Task: estimate the DFT-HSE06 result for Ti₂AgAl₃(112̄0) (P3m1) (film thickness 8.7 Å).
Answer: DOS near EF (about ±0.2 eV) 0.434 states/eV per atom

Task: estimate the DFT-HSE06 result for U₂SbN₂ (P3̄m1).
Answer: magnetic moment 0.61 μ_B/atom

Q: What does DFT (LDA) give for a neutral lanthanum vacancy in Mg₄LaCu (P6̄2m) (54 atoms per supercell)?
A: The DOS near EF (about ±0.4 eV) is 0.613 states/eV per atom.

Q: What does OFR2 give for substitutional platinum on the iron site in L12 FePd₃ (1/8 substitution)?
A: The DOS near EF (about ±0.4 eV) is 0.945 states/eV per atom, the electron spin polarization in an energy window around EF is -40.78 %, the M_tot per cell is 30.73 Bohr magnetons and the largest atomic spin magnetic moment is 3.354 Bohr magnetons.

Task: estimate the DFT-PBEsol result for CaAu₂In (P6₃/mmc).
Answer: DOS near EF (about ±0.2 eV) 0.385 states/eV per atom, Hill shear modulus 31.83 GPa, E_VRH 84.51 GPa, C11 129.7 GPa, C12 77.13 GPa and C13 49.02 GPa

Q: What does DFT-HSE06 give for a neutral H interstitial in La2Ir (P-3m1) (27-atom cell, La-rich) (remark: doubtful: it includes the strain energy of another functional's geometry)?
A: The formation energy is -0.57 eV.

Q: What does MS-PBEl give for substitutional lead on the germanium site (8-fold site) in Ca₅Ge₃ (I4/mcm) (1/12 substitution) (remark: doubtful: it includes the strain energy of another functional's geometry)?
A: The energy of substitution is -0.23 eV.

Q: What does DFT-PBEsol give for CaMgSb2 (Pmmn)?
A: The Hill shear modulus is 26.61 GPa, the E_VRH is 65.50 GPa, the C11 is 89.27 GPa, the C12 is 38.80 GPa, the C13 is 15.83 GPa and the C33 is 60.27 GPa.

Q: What does DFT-r2SCAN give for La₂Rh₂Au (P4/mbm)?
A: The atomic volume is 22.3 Å³ per atom.

Q: What does SOGGA give for N substituting for O (site 1 of 3) in AlHfNbO6 (P42nm) (4.17% N)?
A: The computed energy gap between occupied and unoccupied states is 0.912 eV.

Q: What does HSE06+D3(BJ) give for substitutional fluorine on the oxygen site in MoOCl₄ (I4) (1/4 substitution)?
A: The M_tot per cell is 1 Bohr magnetons and the largest atomic spin magnetic moment is 0.410 Bohr magnetons.

Q: What does HISS give for the (10-10) surface of LaScCu4 (P6/mmm) (11.0 Å film)?
A: The computed Eg is 0.00 eV.

Task: estimate the BLYP result for a neutral Si-on-Ge antisite in Ni5GeSi (P4/mmm) (28-atom cell).
Answer: DOS near EF (about ±0.4 eV) 0.423 states/eV per atom

Q: What does MS1 give for Ti3Cr3Si2 (R32) (remark: doubtful: it includes the strain energy of another functional's geometry)?
A: The formation enthalpy is -0.19 eV/atom.

Q: What does DFT-HSE06 give for the (11-20) surface of Cd3Zn2S2Se3 (R3m) (8.2 Å film)?
A: The conduction band minimum below the vacuum level is 3.83 eV.

Task: estimate the DFT-HSE06 result for CaNiAl (Pbcm) (remark: doubtful: it includes the strain energy of another functional's geometry).
Answer: formation enthalpy -0.39 eV/atom

Q: What does DFT-r2SCAN give for TiPt(110) (P4/mmm) (film thickness 5.9 Å)?
A: The surface energy σ is 2.26 J m-2.

Q: What does DFT (LDA) give for PtNi₂Ge₄ (R3̄m) (remark: doubtful: it includes the strain energy of another functional's geometry)?
A: The formation enthalpy is -0.36 eV/atom.

Q: What does DFT-PBEsol give for substitutional vanadium on the chromium site in HfNbCr₄ (F4̄3m) (1/16 substitution)?
A: The energy of substitution is -0.17 eV.

Q: What does rVV10 give for Bi₃SbS₂Se₄ (Pm)?
A: The Hill shear modulus is 21.77 GPa, the E_VRH is 54.76 GPa, the maximum phonon frequency at Γ (simulation cell) is 206.7 cm-1, the Bi₂SSe₂–Sb₂SSe₂ mixing energy (R3̄m endmembers as reference) is 0.723 meV per atom and the νH is 0.258.

Task: estimate the DFT-HSE06 result for a neutral tin vacancy (site 3 of 3) in Sn₃Si₄Ge₇ (Imm2) (28 atoms per supercell).
Answer: computed energy gap between occupied and unoccupied states 0.000 eV

Q: What does PET-OMat-S (machine-learned potential) give for a neutral Ga vacancy in Zr2GaN (R3m) (28-atom cell, from the pure elements)?
A: The formation energy is 2.33 eV.

Q: What does DFT-PBEsol give for HfTi₂Fe₃Ir₂RhGa₃ (Cm)?
A: The DOS near EF (about ±0.4 eV) is 0.314 states/eV per atom and the HfTi₂Fe₃Rh₃Ga₃–HfTi₂Fe₃Ir₃Ga₃ mixing energy (Imm2 endmembers as reference) is 0.751 meV per atom.

Task: estimate the DFT-r2SCAN result for substitutional molybdenum on the hafnium site (site 1 of 2) in CaHf₄S₈ (R3̄m) (1/8 substitution).
Answer: electron spin polarization in an energy window around EF -24.34 %

Q: What does vdW-DF2 give for a neutral In vacancy in Ba2In2O5 (C2/c) (36-atom cell, from the pure elements) (remark: doubtful: it includes the strain energy of another functional's geometry)?
A: The formation energy is 5.89 eV.

Task: estimate the r²SCAN+SOC result for SrMgAg₅ (I4̄m2).
Answer: DOS near EF (about ±0.4 eV) 0.344 states/eV per atom

Task: estimate the DFT-HSE06 result for CsKRhF₆ (P3m1).
Answer: computed Eg 2.25 eV

Q: What does r²SCAN+rVV10 give for TaRuFeAl (F4̄3m)?
A: The directionally averaged hole effective mass (harmonic mean) is 0.397 m0.

Task: estimate the DFT (LDA) result for BiSeI(010) (Pnma) (film thickness 8.5 Å).
Answer: conduction band minimum below the vacuum level 4.26 eV
In experiments on BiSeI (Pnma), the electron affinity is 4.1 eV (film, UPS ionisation energy minus the measured optical gap).

Task: estimate the DFT-HSE06 result for substitutional bismuth on the hafnium site (next to 6 Se) in a sheet of Hf₃Zr₂S₄Se₆ (1/6 substitution).
Answer: computed widest DOS gap near the Fermi level EF 1.071 eV and computed energy gap between occupied and unoccupied states 0.000 eV

Task: estimate the DFT-HSE06 result for Hf₅CoZn₄(110) (P4/mmm) (film thickness 6.8 Å).
Answer: computed Eg 0.00 eV

Task: estimate the r²SCAN+D3(BJ) result for substitutional barium on the tantalum site (site 2 of 2) in 6R-TaSe₂ (1/8 substitution).
Answer: a 3.605 Å, lattice parameter c 37.70 Å, ⟨d⟩ from the doped site to its 6 NNs 2.919 Å and relative change in volume per atom 7.723 %